Computed values

Calculations on MnVO3 (Cc) with r2SCAN+U yield an atomic volume of 10.5 Å³/atom.
Measurements on Mg3Ru2 (P4132) find a volume of 16.68 Å³/atom (293 K, diffraction). Calculations on Mg₃Ru₂ (P4₁32) with r²SCAN yield an atomic volume of 16.5 Å³/atom.
With r2SCAN+U, we obtain for B₂CaNi₂O₆ (Pnnm) an atomic volume of 9.9 Å³/atom.
With optB86b-vdW, we obtain for Br₆Cu₂Zr (P3̄) an atomic volume of 27.0 Å³/atom.
Calculations on InPt₂Sm (P6₃/mmc) with GGA-PBE yield an atomic volume of 21.2 Å³/atom.
Calculations on Li2Mn3S4 (I-42m) with r²SCAN yield an atomic volume of 20.1 Å³/atom.
With r2SCAN+U, we obtain for RbPdCrF6 (Pmmm) an atomic volume of 15.4 Å³/atom.
With r2SCAN+rVV10, we obtain for CuMn₂Te₄Tl (Cmcm) an atomic volume of 26.1 Å³/atom.
Experimentally, BaZrO3 (Pm-3m) has a volume of 14.73 Å³/atom (diffraction). With r2SCAN+rVV10, we obtain for barium zirconate (Imma) an atomic volume of 14.7 Å³/atom.
With r²SCAN, we obtain for sodium thioarsenate (I4̄3m) an atomic volume of 21.9 Å³/atom.
With r²SCAN, we obtain for Sr4FeAlO8 (P4/mmm) an atomic volume of 12.9 Å³/atom.
Calculations on Cl₆MnPdRb₂ (P4/mmm) with r2SCAN+U yield an atomic volume of 25.3 Å³/atom.
When Mn4N (Pm-3m) is measured, the volume is 11.57 Å³/atom (diffraction). With r²SCAN, we obtain for antiperovskite tetramanganese nitride (Pm3̄m) an atomic volume of 12.5 Å³/atom.
With r2SCAN+U, we obtain for Cl₄MnRb (P2/c) an atomic volume of 29.8 Å³/atom.
Experiment gives BiB3O6 (C2) a volume of 11.13 Å³/atom (diffraction). Calculations on α-BiB3O6 (C2) with rev-vdW-DF2 yield an atomic volume of 11.3 Å³/atom.
Calculations on BeBrCl₂Li (Cmc2₁) with GGA-PBE yield an atomic volume of 24.0 Å³/atom.
Calculations on LiNi3Ga2O8 (R-3m) with r²SCAN yield an atomic volume of 9.4 Å³/atom.
Experimentally, Bi3CuZr5 (P63/mcm) has a volume of 22.81 Å³/atom (293 K, diffraction). With r²SCAN, we obtain for Bi₃CuZr₅ (P6₃/mcm) an atomic volume of 21.9 Å³/atom.
Calculations on Cu₄RuZn₂ (R3̄m) with r²SCAN yield an atomic volume of 12.3 Å³/atom.
With r2SCAN+U, we obtain for CrOsO4 (P21/c) an atomic volume of 10.4 Å³/atom.
With r2SCAN+U, we obtain for F₅MoSn (C2/c) an atomic volume of 15.2 Å³/atom.
Calculations on Hg₉Te (P2₁) with r²SCAN yield an atomic volume of 29.8 Å³/atom.
With r2SCAN+rVV10, we obtain for MoSe₆Ta₂ (Cm) an atomic volume of 21.5 Å³/atom.
With GGA-PBE, we obtain for Ba₂O₆PbPt (Fm3̄m) an atomic volume of 15.2 Å³/atom.